First-principles data

## Sr₃La₂CoFe₄O₁₅ in R3̄m, No. 166
r²SCAN+U results
g(EF): 0.096 per eV per atom

## Ba2MnNbO6 in Pnma
r²SCAN+U results
occupation n_2p per O atom: 5.1
O 2p-band center vs. VBM (occupied states): -2.80 eV

## Ca₂PdAlO₆ in P2₁/c, No. 14
r²SCAN results
Al–O nearest-neighbor distance: 1.89 Å
Pd–O nearest-neighbor distance: 1.97 Å
Ca–O nearest-neighbor distance: 2.30 Å

## Rb₂AgBr₃ in Pnma, No. 62
r²SCAN+rVV10 results
bulk modulus K: 18 GPa
measured: bulk modulus 17.5 GPa (single crystal, 293 K, single-crystal X-ray diffraction in a diamond anvil cell)

## Ba₂MgPtAu in P4/nmm, No. 129
r²SCAN results
Mg–Au nearest-neighbor distance: 2.77 Å
Ba–Pt nearest-neighbor distance: 3.04 Å

## Ti₃Rh₂Zn₃ in P6̄2m, No. 189
r²SCAN results
Bader volume averaged over Ti sites: 10.4 Å3
Bader volume averaged over Rh sites: 20.4 Å3
Bader volume averaged over Zn sites: 17.1 Å3

## Ta₂FePt in P4/mmm, No. 123
r²SCAN results
Fe spin moment magnitude (with SOC): 1.62 μ_B

## GeO₂ in I4̄m2, No. 119
r²SCAN results
energy spacing of the two uppermost valence bands: 0.01 eV

## Y₅Mn₂Te₂ in Cmcm, No. 63
r²SCAN+rVV10 results
Mn spin moment magnitude (with SOC): 3.51 μ_B

## Ba₂V₃HP₆O₂₂ in P1̄, No. 2
r²SCAN+U results
stiffness coefficient c11: 139 GPa
stiffness coefficient c12: 48.0 GPa
stiffness coefficient c13: 52.3 GPa
stiffness coefficient c22: 117 GPa
stiffness coefficient c23: 58.7 GPa
stiffness coefficient c33: 167 GPa

## Rb₄Pm₃TmS₈ in R3̄m, No. 166
r²SCAN+rVV10 results
CBM effective mass: 0.64 m_0

## Zr₂Rh₆C in Fm3̄m, No. 225
r²SCAN results
unscreened Drude ħω_p: 4.19 eV
lowest plasmon energy: 9.91 eV
solar absorptance αs (opaque): 46 %
visible transmittance T_vis at a film thickness of 10 nm: 20 %
average interband contribution to Im(ε) in the 800–2500 nm range: 24

## CuAgAu4 in Cmmm
r²SCAN results
ΔEf: 0.00 eV atom⁻¹

## Ra2LaPtO6 in Fm-3m
r²SCAN results
wavelength at the reflectance minimum: 690 nm
R_min at the reflectivity dip: 9 %

## Y2ZnCrO6 in P-1
r²SCAN+U results
stiffness coefficient c11: 202 GPa
stiffness coefficient c12: 145 GPa
stiffness coefficient c13: 133 GPa
stiffness coefficient c22: 234 GPa
stiffness coefficient c23: 133 GPa
stiffness coefficient c33: 314 GPa

## Co6Ni5Ir in Cmmm
r²SCAN results
V/N: 11.0 A^3/atom

## ZrRhPdAl in F4̄3m, No. 216
r²SCAN results
Bader volume averaged over Zr sites: 12.5 Å3
Bader volume averaged over Rh sites: 22.1 Å3
Bader volume averaged over Pd sites: 20.4 Å3
Bader volume averaged over Al sites: 9.3 Å3

## Cs₂TiO₂S in Cmcm, No. 63
r²SCAN shifted to the HSE06 gap results
refractive index in the long-wavelength limit: 2.00
ε_inf: 4.01
refractive index n (λ = 589 nm): 2.07
optical birefringence (λ → ∞): 0.113
birefringence at 589 nm: 0.150
Abbe's number: 21

## β-UO₂(SO₄) in P2₁/c, No. 14
r²SCAN results
stiffness coefficient c11: 124 GPa
stiffness coefficient c12: 13.4 GPa
stiffness coefficient c13: 22.3 GPa
stiffness coefficient c22: 19.9 GPa
stiffness coefficient c23: 16.2 GPa
stiffness coefficient c33: 56.6 GPa

## Nb3Te2Se4 in P3m1
r²SCAN+rVV10 results
ΔEf: -0.82 eV atom⁻¹

## TiNi₉Ge₂ in P4/mmm, No. 123
r²SCAN results
distance between nearest nickel atoms: 2.49 Å
Ni–Ge nearest-neighbor distance: 2.50 Å
Ti–Ni nearest-neighbor distance: 2.51 Å

## CsAg3VS4 in P-43m
HSE results
calculated smallest direct band-gap energy Eg,dir: 1.86 eV

## Sc₄IrAl in F4̄3m, No. 216
r²SCAN results
Bader volume averaged over Sc sites: 14.5 Å3
Bader volume averaged over Ir sites: 36.1 Å3
Bader volume averaged over Al sites: 30.7 Å3

## CaGa2SnO6 in R3
r²SCAN results
stiffness coefficient c15: 14.8 GPa